DFT results

HISS gives Cd5Ag [P-6m2] a theoretical band gap of 0.0 eV. HSE06 gives SnGe₄Si [Imm2] (at a pressure of 3 GPa) a theoretical band gap of 0.7 eV. TM gives CuPb₂O₄ [I4/mmm] a theoretical band gap of 0.0 eV. HSE06 predicts that ZnZr₂ [C2/m] has a theoretical band gap of 0.0 eV. r²SCAN predicts that zinc monoantimonide (ZnSb) [P1̄] has a theoretical band gap of 0.0 eV. As measured, ZnSb (orthorhombic, Pbca) has a band gap of 0.56 eV (0 K). HSE06 predicts that LaLiNI [R3m] has a theoretical band gap of 3.2 eV. r²SCAN gives β-Y2Si2O7 [C2/m] a theoretical band gap of 5.5 eV. HISS predicts that TaAsO [P21/c] (remark: doubtful) has a theoretical band gap of 0.3 eV. LDA (VWN) predicts that aluminum(III) oxide (Al₂O₃) [P6₃/mmc] has a theoretical band gap of 4.4 eV. Measurements on Al2O3 (α, R-3c) find a band gap of 8.8 eV (300 K). HSE06 gives RbK₃Ge₂As₄ [Cm] (uniaxial [100] strain of +2%) a theoretical band gap of 1.6 eV. r2SCAN0 predicts that Ga₂TeS₅ [P1] has a theoretical band gap of 3.4 eV. HSE06 predicts that KYS2 [R-3m] (+2% biaxial strain in the (11-20) plane) has a theoretical band gap of 3.3 eV. Measurements on KYS2 (R-3m) find a band gap of 4.01 eV (doped, band edge in photoluminescence excitation). r2SCAN+SOC predicts that NiAs-type SnIr (at a pressure of 1.5 GPa) has a theoretical band gap of 0.0 eV. HSE12s predicts that LiNaK₂SSe [Pmm2] (+0.5% biaxial strain parallel to (100)) has a theoretical band gap of 3.5 eV. r²SCAN predicts that PtSrBaI [P2₁/m] has a theoretical band gap of 0.0 eV. LDA predicts that In3PO7 [R3m] has a theoretical band gap of 2.0 eV.